K2MgNiSi2O7 (P312) by r2SCAN+U → rigidity modulus 80 GPa, E-modulus 200 GPa
LaMg10Ag2 (Fmmm) by r2SCAN → rigidity modulus 27 GPa, E-modulus 67 GPa
orthorhombic PdSrO₃ (Cmcm) by r2SCAN+rVV10 → rigidity modulus 79 GPa, E-modulus 203 GPa
tetragonal SnBe₂Ge₂As₂Te (P4̄m2) by r2SCAN → rigidity modulus 45 GPa, E-modulus 110 GPa
orthorhombic GaBe₂Ge₂N₅ (C222₁) by r2SCAN → rigidity modulus 143 GPa, E-modulus 349 GPa
hexagonal Fe₄NdB (P6/mmm) by r2SCAN → rigidity modulus 77 GPa, E-modulus 193 GPa
tetragonal Tc₂V₂Ti (I4/mmm) by r2SCAN → rigidity modulus 112 GPa, E-modulus 290 GPa
cubic Al₃ZnCo₄ (Im3̄m) by r2SCAN → rigidity modulus 131 GPa, E-modulus 322 GPa
Fe2Co2GaBi (P-6) by r2SCAN → rigidity modulus 38 GPa, E-modulus 96 GPa
monoclinic Bi₈Ni₆Co₂Zr₂Y₈CsTe₄ (Pm) by r2SCAN+rVV10 → rigidity modulus 26 GPa, E-modulus 66 GPa
orthorhombic Be₄HgTe₅ (C222) by r2SCAN+rVV10 → rigidity modulus 32 GPa, E-modulus 80 GPa
LaCu2NiFe4O12 (Immm) by r2SCAN+U → rigidity modulus 98 GPa, E-modulus 253 GPa
rhombohedral AcNaS₂ (R3̄m) by r2SCAN+rVV10 → rigidity modulus 24 GPa, E-modulus 59 GPa
Pd5ZnSe (P4/mmm) by r2SCAN → rigidity modulus 52 GPa, E-modulus 140 GPa
orthorhombic MgSiN₂ by r2SCAN+rVV10 → rigidity modulus 113 GPa, E-modulus 283 GPa; vs experiment: shear modulus = 113 GPa (powder), Young's modulus = 281 GPa (ceramic)
La2GeSb (P42/mmc) by r2SCAN+rVV10 → rigidity modulus 22 GPa, E-modulus 58 GPa
cubic AlTlCs₂F₆ (Fm3̄m) by r2SCAN+rVV10 → rigidity modulus 19 GPa, E-modulus 51 GPa
cubic ZnBaRbIO₆ (F4̄3m) by r2SCAN → rigidity modulus 33 GPa, E-modulus 91 GPa
W3TeSe5 (Cm) by r2SCAN+rVV10 → rigidity modulus 32 GPa, E-modulus 79 GPa
Zr2TiN3 (I4/mmm) by r2SCAN → rigidity modulus 161 GPa, E-modulus 401 GPa
B2 PtSc (Pm3̄m) by r2SCAN → rigidity modulus 43.1 GPa, E-modulus 118 GPa
tetragonal AlGaLi₂Ge₂ (P4̄m2) by r2SCAN → rigidity modulus 55 GPa, E-modulus 126 GPa
tetragonal CuPt₂Mn (P4/mmm) by r2SCAN → rigidity modulus 81 GPa, E-modulus 214 GPa
orthorhombic TiCu₂SrS₄ (P222₁) by r2SCAN+rVV10 → rigidity modulus 18 GPa, E-modulus 47 GPa